We ran PET-OMat-S (machine-learned potential) on a neutral iron antisite on the cobalt site in FeCo2PtNi4 (space group P4mm) (32 atoms per supercell, pure elements as reference) and found that its formation energy is -0.10 eV. When a neutral P vacancy (site 3 of 3) in Ga7P3As2Sb2 (space group Cm) (42-atom cell, from the pure elements) is calculated with optPBE-vdW (remark: doubtful: it includes the strain energy of another functional's geometry), the formation energy is 2.64 eV. We ran rev-vdW-DF2 on InGa3Se3S (space group Pm) (remark: without LO-TO splitting) and found that its highest zone-center phonon is 300 cm-1. We ran PBEsol on a substitutional vanadium impurity at the tin site in calcium orthostannate (space group Imma) (sublattice concentration 1/4) and found that its substitution energy is -1.63 eV. We ran SCAN0 on a substitutional phosphorus impurity at the oxygen site in lithium oxide (space group Pnma) (sublattice concentration 1/16) and found that its calculated widest gap near the Fermi level is 4.035 eV, its calculated gap between filled and empty levels is 2.862 eV, its net spin moment of the cell is 1 μB and its largest spin moment on one atom is 0.348 μB. In experiments on undoped Li2O (Fm-3m), the band gap is 8.0 eV. When Nb8B3C (space group C2/m) is calculated with PBEsol, the formation energy is -0.34 eV/atom. We ran PET-OMat-S (machine-learned potential) on Pd2Ge3 (space group Pnma) and found that its volume is 17.8 Å³/atom. When a neutral titanium antisite on the bismuth site in Ti4CuBi2 (space group C2/c) (28 atoms per supercell, pure elements as reference) is calculated with r2SCAN+rVV10, the formation energy is 1.74 eV. We ran HISS on a (010)-oriented V7Ru5 surface (space group Cmmm) (d_slab = 6.3 Å) and found that its density of states within about 0.2 eV of the Fermi level is 0.646 states/eV per atom. We ran HSE06 on a neutral indium antisite on the aluminum site (site 3 of 3) in ordered In0.4Al0.6As (space group Cm) (cell size N_atoms = 30) and found that its calculated widest gap near the Fermi level is 1.772 eV and its calculated gap between filled and empty levels is 1.772 eV. When NiV2O6 (space group C2/c) is calculated with PBEsol, the magnetic moment is 0.22 μB/atom. We ran r2SCAN+SOC on Ca4Ag3Ge (space group R-3m) and found that its density of states within about 0.4 eV of the Fermi level is 0.415 states/eV per atom.